Simulation summary

With GGA-PBEsol, we obtain for AgLi2Cl3 (Immm, No. 71) (ε_biax = +0.8% in the (100) plane) a hole effective mass (harmonic mean over directions) of 1.326 m0, an E(ε) − E(0) of 0.406 meV per atom and an average in-plane stress (tensile positive) of 0.544 GPa.

With BLYP, we obtain for La2YLuO6 (P3m1) (P3m1 order with 30% unlike pairs) (remark: doubtful: it includes the strain energy of another functional's geometry) a ΔE_f of -3.61 eV/atom.

Calculations on AuCoRb4C4 (P-3m1, No. 164) with GGA-PBEsol yield a near-Fermi-level density of states (DOS, window half-width ≈ 0.2 eV) of 0.465 states/eV per atom, a spin polarisation near the Fermi level of -67.14 % and a maximum local spin moment of 0.498 Bohr magnetons.

Calculations on a two-dimensional (2D) nanosheet of AlB3N2P2 with GGA-PBEsol yield a lattice constant a of 3.047 angstrom, a length of lattice vector b of 5.227 angstrom, a mean distance to the closest neighbouring atom of 1.614 angstrom, a thickness between the outermost atoms of 3.396 angstrom, a d_min(B–first shell) of 1.392 angstrom and a longest center-to-vertex distance in the B coordination polyhedron of 1.696 angstrom.

With LDA, we obtain for NaCl-type SnSe (ε_biax = +1.2% in the (110) plane) a volume of 25.9 Å³ per atom. Measurements on unstrained SnSe (Fm-3m) find a volume of 27.27 Å³/atom (diffraction).

With GGA-PBE, we obtain for ordered Mg0.5Zn0.5Te (P3m1, No. 156) a calculated band gap of 1.22 eV.

Calculations on SnGaMo3Zr3 (R3, No. 146) (P = 12 GPa) with GGA-PBEsol yield a near-Fermi-level density of states (DOS, window half-width ≈ 0.2 eV) of 1.040 states/eV per atom.

With r2SCAN+D3(BJ), we obtain for ordered MoSe0.5Te1.5 (P21/m, No. 11) (sheared by +1.12% between the [001] and [010] axes) a calculated band gap of 0.00 eV.